Sb2 Se2 Te1 (R3m, no. 160), [0001] axis strained by -3%, remaining dimensions unchanged
functional: rVV10
lowest optical phonon at the zone centre (negative if imaginary): 48.28 cm⁻¹

As2 In3 Sb1 (P31m, no. 157)
functional: PET-OMat-S (machine-learned potential)
lowest optical phonon at the zone centre (negative if imaginary): 35.02 cm⁻¹
mean lattice thermal conductivity at 300 K: 8.345 W/(m K)
lattice thermal conductivity across the c axis at 300 K: 8.237 W/(m K)
lattice thermal conductivity along the c axis at 300 K: 8.560 W/(m K)
mean lattice thermal conductivity at 300 K with a single isotope of each element: 8.359 W/(m K)

Au1 Pd3 W2 (Pmm2, no. 25), [001] axis strained uniaxially by +1.6%
functional: GGA-PBEsol
lowest optical phonon at the zone centre (negative if imaginary): 73.17 cm⁻¹

Ti2InN (R-3m)
functional: GGA-PBEsol
lowest optical phonon at the zone centre (negative if imaginary): 105.2 cm⁻¹

Ca1 La2 Pt1 Sr1 (P4/mmm, no. 123)
functional: GGA-PBEsol
lowest optical phonon at the zone centre (negative if imaginary): 45.28 cm⁻¹
resistivity from phonons at 300 K (in the basal plane): 76.09 μΩ cm
resistivity from phonons at 300 K (along c): 92.58 μΩ cm
electron-phonon coupling constant λ: 0.562
electrons' mean free path at 300 K: 3.182 nm

Mg1 O6 Sc2 Sn1 (R3, no. 146)
functional: GGA-PBEsol
lowest optical phonon at the zone centre (negative if imaginary): 186.2 cm⁻¹
mean electronic relative permittivity: 4.371
long-wavelength refractive index (mean over directions): 2.091
birefringence (extraordinary less ordinary index): -0.059

GeSb₂Te₄ (GST124) (R3m, no. 160), applied [1-100]–[0001] shear of +0.75%
functional: r²SCAN+rVV10
lowest optical phonon at the zone centre (negative if imaginary): 35.22 cm⁻¹

Cs2ZrCl6 (P-3m1), +1.5% uniaxial strain along [1-100]
functional: GGA-PBEsol
lowest optical phonon at the zone centre (negative if imaginary): 40.45 cm⁻¹

Al1 Cu4 Ta1 (F-43m, no. 216)
functional: EAM (force field)
lowest optical phonon at the zone centre (negative if imaginary): 43.46 cm⁻¹

Ba1 Hf1 N2 O8 (C2/m, no. 12)
functional: GGA-PBEsol
lowest optical phonon at the zone centre (negative if imaginary): -77.12 cm⁻¹
mean electronic relative permittivity: 3.468
long-wavelength refractive index (mean over directions): 1.862

KNaNb₂O₆ (potassium sodium niobate) (Pm, no. 6), (001) biaxial strain, ε = -1.5%
functional: r²SCAN
lowest optical phonon at the zone centre (negative if imaginary): 94.78 cm⁻¹
mean electronic relative permittivity: 4.739
long-wavelength refractive index (mean over directions): 2.177
measured: Na0.5K0.5NbO3 (alloy, Amm2): refractive index 2.23 (film, at 670 nm, along c, 298 K, approximate value, waveguide refractometry); unstrained KNaNb2O6 (alloy, Amm2): electronic permittivity 4.8 (99% dense, 295 K, oscillator fit to infrared reflectivity and THz spectra)

RuMn (R-3m)
functional: r²SCAN
remark: not the ground state; doubtful
lowest optical phonon at the zone centre (negative if imaginary): -93.31 cm⁻¹